First-principles data

Crystal	Space group	Theory	Remark	Result	observed
hexagonal Er1 In1 Pd1	P-62m, no. 189	DFT (PBE)	4f moments left out	net magnetic moment μ 0.0 μB per atom	-
YOBr	R-3m	G0W0 from r2SCAN	-	theoretical minimum direct gap minus fundamental gap from G0W0, excluding exciton binding 0.26 eV	-
schreibersite (Fe2NiP)	-	DFT (PBE)	-	volume per atom 11 Å3/atom	-
orthorhombic Cr1 P1 Zr1	Pnma, no. 62	DFT (PBE)	-	maximum on-site magnetic moment 1.57 μB; saturation magnetic polarisation Js 0.00 T; abs((N_↑ − N_↓)/(N_↑ + N_↓)) at EF 0.0 %; energy gain of the FM state over the most stable alternative spin configuration -49 meV per magnetic atom	-
MnO(OH)	Cm	DFT-LDA	-	net magnetic moment μ 0.0 μB per atom	-
hexagonal Ga1 Ni3	P6_3/mmc, no. 194	r2SCAN+rVV10	-	theoretical band gap 0.0 eV	Ga1 Ni3 (Cu3Au type, Pm-3m): band gap 0 eV (a metal, no gap)
ZnGa2GeN4	I-4	hybrid DFT (HSE06)	-	theoretical minimum direct band gap 2.91 eV	ZnGa2GeN4 (alloy, P63mc): band gap 3.02 eV
triclinic P2 S6 Sn2	P1, no. 1	r2SCAN+rVV10	-	formation enthalpy -0.4 eV per atom	-